Computed values

formula & space group & system & functional & remark & result & lab value \\
\hline
MoHf₃S₈ & P-3m1 & - & rVV10 & - & calculated band gap Eg 0.0 eV & - \\
niobium oxide trichloride & P-42₁m & +3.6% uniaxial strain parallel to [100] & HSE06@PBE & - & calculated band gap Eg 4.5 eV & - \\
RhNiCu & P3m1 & on the lattice of CoNiCu & vdW-DF2 & - & average DOS within approximately ±0.2 eV of the Fermi level 1.133 states/eV per atom; ⟨vF⟩ 3.062 10⁵ m/s; spin polarisation in the vicinity of the Fermi level -31.95 %; maximum local spin moment 0.595 Bohr magnetons & - \\
GaSb & Pa-3 & - & rev-vdW-DF2 & - & average DOS within approximately ±0.4 eV of the Fermi level 0.186 states/eV per atom & - \\
wurtzite aluminium antimonide & - & - & GGA-PBE & - & V/N 30 Å³ per atom & AlSb (F-43m): volume 28.86 Å³/atom (diffraction) \\
CSi9 & R3m & - & PET-OMAD-S (machine-learned potential) & - & lowest zone-centre optic mode frequency (negative when imaginary) 75.02 cm⁻¹ & - \\
Ti₂W & I4/mmm & biaxial ε∥ = +0.75%, (001) plane & GGA-PBEsol & - & perpendicular strain ε⊥ along the (001) normal -0.956 % & - \\
cubic trilithium antimonide & - & lattice fixed to that of Li₃Bi & HSE06@PBE & - & calculated Eg^dir 2.515 eV & Li3Sb (Fm-3m): smallest direct gap 3.1 eV (film, optical) \\
Ni₃Ir₃FeMn & P-4m2 & - & GGA-PBEsol & - & heat of formation -0.1 eV per atom & - \\
orthorhombic SnAg₃ & - & biaxial ε∥ = +0.75%, (001) plane & PBE+D3 & - & average DOS within approximately ±0.2 eV of the Fermi level 0.280 states/eV per atom & - \\
W₃TaSe₅Te₃ & Pm & +1.5% uniaxial strain parallel to [100] & PBE+D3(BJ) & - & lattice parameter a 5.968 Å & - \\
NbTaLi₂O₆ & R3 & -1.5% uniaxial strain parallel to [0001] & HSE06@PBE & - & calculated Eg^dir 5.543 eV & - \\
GaIn₂As₃ & Cc & - & HSEsol & doubtful: it includes the strain energy of another functional's geometry & ΔE vs. Imm2 order -2.642 meV per atom & - \\
GaAlAu₂Se₂Te₂ & - & two-dimensional structure & GGA-PBEsol & - & electron effective mass m* 0.33 m_e & - \\
rock salt gallium monoarsenide & - & - & GFN1-xTB (tight binding) & - & incompressibility 68 GPa & GaAs (F-43m): bulk modulus 75.3 GPa (298 K, adiabatic) \\
PdTaNbSe6 & - & sheet, +1.2% biaxial strain in its plane & GGA-PBE & - & calculated band gap Eg 0.0 eV & - \\
SnMg₂SiN₄ & I-4 & - & GGA-PBEsol & - & lattice parameter a 4.712 Å; lattice constant c 8.794 Å; calculated density 4.277 g/cm³; mean nearest-neighbor separation 1.885 Å; minimum distance from Si to its nearest neighbors 1.765 Å; longest Si bond length in the first coordination shell 1.765 Å & - \\
Zn₇S₄Se₃ & R3m & biaxial ε∥ = +1.6%, (0001) plane & r²SCAN & - & V/N 21 Å³ per atom & - \\
Nb₃W & P4/mmm & biaxial ε∥ = +0.8%, (100) plane & GGA-PBEsol & - & V/N 17 Å³ per atom & - \\
Zr4Co7Ge6 & Im-3m & - & LDA & doubtful: it includes the strain energy of another functional's geometry & heat of formation -0.7 eV per atom & - \\
graphite (carbon) & P6₃/mmc & biaxial ε∥ = -2.4%, (0001) plane & LDA & - & energy relative to the unstrained structure 44.35 meV per atom; mean in-plane normal stress in the tension-positive convention -35.35 GPa & - \\
InNiLi₂ & P-43m & - & GGA-PBE & - & V/N 15 Å³ per atom & - \\
HfZnO3 & R32 & - & GGA-PBEsol & - & V/N 12 Å³ per atom & - \\
Ni₃O₂ & R-3m & - & revTPSS & - & average DOS within approximately ±0.2 eV of the Fermi level 0.931 states/eV per atom & - \\
Cu₃Co₅ & Fmm2 & biaxial ε∥ = -1.5%, (010) plane & GGA-PBE & - & magnetization M 1.0 μB/atom & - \\
Ag3Cu3Sn2 & Pmm2 & -2% biaxial strain in the (001) plane & PET-OMat-S (machine-learned potential) & - & V/N 17 Å³ per atom & - \\
MoWN₂ & P3m1 & biaxial ε∥ = -1.5%, (10-10) plane & GGA-PBE & - & V/N 12 Å³ per atom & - \\
NbFeS₂Te₂ & P-6m2 & - & LDA & doubtful & V/N 19 Å³ per atom & - \\
Ni₃Co₄Fe₇ & Pm & - & GGA-PBE & - & magnetization M 1.9 μB/atom & - \\
VOF & R-3m & - & GGA-PBEsol & - & magnetization M 0.7 μB/atom & - \\
SnAgPtMn & F-43m & lattice fixed to that of MnPtAgGe & LDA & - & magnetization M 0.9 μB/atom & - \\
Mn5CrO8 & P1 & - & PBE+U & - & V/N 12 Å³ per atom & - \\